When the (001) facet of FeGaLa2O6 (P2_1/c, no. 14) (slab: large) is calculated with the study of adsorption in HSE06 (starting from r2SCAN's structures), the adsorption energy E_ads of OH calculated with the HSE06 hybrid functional is 0.436 eV.
When the (100) facet of Ba7MgN24W8 (P1, no. 1) is calculated with r2SCAN (remark: may be polar), the surface energy σ is 0.7 J/m².
When rock-salt erbium monobismuthide is calculated with revTPSS, the density is 10.44 g/cm3 and the density of states at the Fermi level is 0.15 per eV per atom.
When the (001) surface of Ca4Ti4O11 (P1) is calculated with r2SCAN+rVV10, the surface energy σ is 1.3 J/m².
When C2NiTi4 (I4/mmm, no. 139) is calculated with r2SCAN, the density is 5.24 g/cm3, the E_hull (compound itself excluded from the hull) is 67 meV atom⁻¹, the cohesive energy is 6.21 eV/atom and the density of states at the Fermi level is 0.38 per eV per atom.
We ran r2SCAN on AlHfPt (Pnma, no. 62) and found that its magnetic moment is 0.0 μ_B/atom.
We ran r2SCAN on a neutral vacancy on the Ga sublattice (V(Ga)) in GaPt2Sr3 (Cmcm, no. 63) (gallium-rich environment) and found that its formation enthalpy is 1.2 eV.
Measurements on ZnAs2 (P21/c) find a volume of 23.29 Å³/atom (diffraction). When monoclinic zinc diarsenide is calculated with r2SCAN+rVV10, the cell volume per atom is 23 Å3/atom.